## NbMnCo₄ (space group F4̄3m)
DFT (r2SCAN) results
net spin moment: 1.55 μB per atom

## Mg2Ge2AsP3 (space group C2)
Boltzmann equation in r2SCAN+rVV10 results
off-diagonal fraction κOD/κL at 300 K (BTE, r2SCAN): 0.55 %
κL,max/κL,min (r2SCAN+vdW, 300 K): 1.17
lattice thermal conductivity along the least conductive direction at 300 K (dispersion-corrected r2SCAN): 15.33 W/m·K
mean relative phonon linewidth at 300 K (dispersion-corrected r2SCAN): 0.8 %
average κL at 300 K (BTE, r2SCAN): 16.70 W/m·K

## Hf2N2S (space group Immm)
Boltzmann equation in r2SCAN+rVV10 results
off-diagonal fraction κOD/κL at 300 K (BTE, r2SCAN): 0.76 %
ratio of maximum to minimum directional lattice thermal conductivity at 300 K from the Boltzmann transport equation with the r2SCAN functional: 2.39
lowest directional κL at 300 K (r2SCAN, phonon BTE): 8.11 W/m·K
mean phonon Γ/ω at 300 K (r2SCAN BTE): 1.53 %
average κL at 300 K (BTE, r2SCAN): 15.12 W/m·K

## NaC₆ (space group P6/mmm)
DFT (r2SCAN) results
TD-DFT optical penetration depth δp at λ = 30.4 nm: 27.5 nm
TD-DFT optical penetration depth δp at λ = 58.4 nm: 7.0 nm
reflectance at a wavelength of 30.4 nm from time-dependent density functional theory: 0.74 %
reflectance at a wavelength of 58.4 nm from time-dependent density functional theory: 17.3 %

## Tl₇Pb₅ (space group Pmm2)
DFT (r2SCAN) results
elastic shear modulus: 6 GPa
Young's modulus: 18 GPa

## Ag₈Se (space group I4/mmm)
r2SCAN+rVV10 results
heat of formation: -0.01 eV per atom

## EuGe2-type BaSi₂, (101̄1) facet
DFT (r2SCAN) results
WF: 3.04 eV

## La3MgN (space group Pm-3m)
DFT (r2SCAN) results
density: 5.44 g cm⁻³
energy relative to the most stable decomposition products: -33 meV per atom
cohesive energy per atom: 4.37 eV per atom
electronic DOS g(EF): 0.86 per eV per atom

## LaPdBi (space group F-43m), temperature: 300
hybrid DFT (HSE06) results
κL along the highest-κL direction (BTE, HSE06, 300 K): 3.44 W/m·K
HSE06-BTE average κ_lat at 300 K with no isotope scattering: 3.48 W/m·K
four-phonon scattering fraction for heat-carrying phonons at 300 K (BTE, HSE06): 14.0 %
HSE06 BTE mean free path Λ50 at 50% thermal conductivity accumulation at 300 K: 20.1 nm
HSE06 lattice thermal conductivity in the a direction at 300 K from the phonon BTE: 3.44 W/m·K
lattice thermal conductivity along the b axis at 300 K from the Boltzmann transport equation with HSE06: 3.44 W/m·K

## BiMg2O2(PO4) (space group Pnma)
DFT (r2SCAN) results
density: 5.20 g cm⁻³
energy relative to the most stable decomposition products: -6 meV per atom
cohesive energy per atom: 5.11 eV per atom

## cubic double perovskite Sr₂AlTaO₆
DFT (r2SCAN) results
ion-clamped dielectric constant: 4.02
frequency of the lowest Γ-point optical mode: 47 1/cm
highest zone-centre vibrational frequency including the LO shift: 868 1/cm
average frequency of the IR-active modes: 198 1/cm

## Y3Pd2Zn9 (space group Immm), (031) surface
DFT (r2SCAN) results
WF: 3.53 eV

## MgCN₂ (space group R3̄m)
BSE on r2SCAN results
X-ray linear dichroism (XLD) at the carbon K edge: 21.80 Mb
BSE core-exciton binding energy of the first C K-edge peak: 4.2 eV

## KNa₂Sb (space group Fm3̄m), start: HSE06
G0W0@HSE06 results
minimum direct energy gap Eg from HSE06-based G₀W₀: 2.05 eV
minimum direct gap minus fundamental gap (G0W0 on HSE06): 0.00 eV
measured: band gap 1.0 eV (cubic, AlCu2Mn type, p-type)

## In2AsP (space group I-42d), temperature: 300, mass of: As, mass: 121.8
Boltzmann equation in r2SCAN+rVV10, with As's mass set to 121.8 results
coherence fraction κC/(κP + κC) at 300 K from r2SCAN BTE calculations with one element's mass modified: 1.08 %
4-phonon to total scattering rate ratio τ_4ph⁻¹/τ_tot⁻¹ for heat-carrying modes with one element's mass rescaled (phonon BTE, r2SCAN, 300 K): 15.2 %
mean free path above which phonons carry half of the heat at 300 K (Boltzmann transport equation, r²SCAN, altered mass for one element): 355.7 nm
BTE-calculated LTC along the a axis at 300 K using r2SCAN with one element assigned a different mass: 17.27 W/m·K
b-axis lattice thermal conductivity at 300 K (BTE, r2SCAN) with the atomic mass of one element changed: 17.27 W/m·K
c-axis lattice thermal conductivity at 300 K from the Boltzmann transport equation in r2SCAN with the atomic mass of one element altered: 16.44 W/m·K

## MgSb₂Te₄ (space group R3̄m)
derived from AMSET without the carriers' screening of phonons (r2SCAN's bands fitted to HSE06's, with spin-orbit coupling), and from the phonons' Boltzmann equation (r2SCAN+rVV10) results
maximum n-type thermoelectric figure of merit at 900 K (κL scaled from 300 K): 1.41

## α-Zr(SO₄)₂
DFT (r2SCAN) results
net spin moment: 0.00 μB per atom

## Ti₂Si₃ (space group Fmmm), (101) facet
DFT (r2SCAN) results
surface energy per unit area: 1.46 J/m2

## Sn₂Te₅ (space group C2/m)
hybrid DFT (HSE06) results
computed smallest direct band-gap energy Eg,dir: 0.95 eV

## K₂MnBr₅ (space group I4mm)
HSE06, on the structure from r2SCAN+rVV10 results
ion-clamped dielectric constant: 4.01

## InPS4 (space group I-4)
hybrid DFT (HSE06) results
mean atomic volume: 25.4 A^3/atom
measured: volume 23.87 Å³/atom (diffraction)

## Si₂BP (space group I4̄2d)
r2SCANh results
computed smallest direct band-gap energy Eg,dir: 1.00 eV
density: 2.69 g cm⁻³
energy relative to the most stable decomposition products: 40 meV per atom

## Au₂Sb (space group P3̄m1)
r2SCAN+rVV10 results
mean atomic volume: 21.7 A^3/atom

## Cu₅Zn₂Ge (space group I4/mmm), (114) facet
DFT (r2SCAN) results
surface energy per unit area: 1.11 J/m2

## TaW4 (space group R-3m)
DFT (r2SCAN) results
hyperbolic bandwidth: 0.00 eV
chroma: 3
L*: 78.6
a*: 1
CIELAB b*: 2
lowest plasma energy Ep over electric-field directions: 6.61 eV

## Li₂PdO₃ (space group C2/m), (101̄) facet
DFT (r2SCAN) results
surface energy per unit area: 1.30 J/m2

## Y6Tl2C (space group Fm-3m)
DFT (r2SCAN) results
remark: the magnetic order is undecided
net spin moment: 0.13 μB per atom

## tetradymite-type Bi₂Te₂Se (space group R3̄m)
rev-vdW-DF2 results
density: 7.59 g cm⁻³
energy relative to the most stable decomposition products: -10 meV per atom
measured: density 8.08 g/cm³ (kawazulite, calculated from X-ray cell)

## CaGaP (space group Pnma)
DFT (r2SCAN) results
heat of formation: -0.94 eV per atom

## BaSn(PO₄)₂ (space group C2/m)
DFT (r2SCAN) results
ε∞ (r2SCAN): 2.78

## YScN₂ (space group R3̄m)
r2SCANh results
ion-clamped dielectric constant: 8.71
frequency of the lowest Γ-point optical mode: 169 1/cm
highest zone-centre vibrational frequency including the LO shift: 626 1/cm

## ordered Hg₀.₅Zn₀.₅Te (space group I4̄2d)
strained cells' stresses (r2SCAN+rVV10) results
P-wave modulus (AMSET input): 73 GPa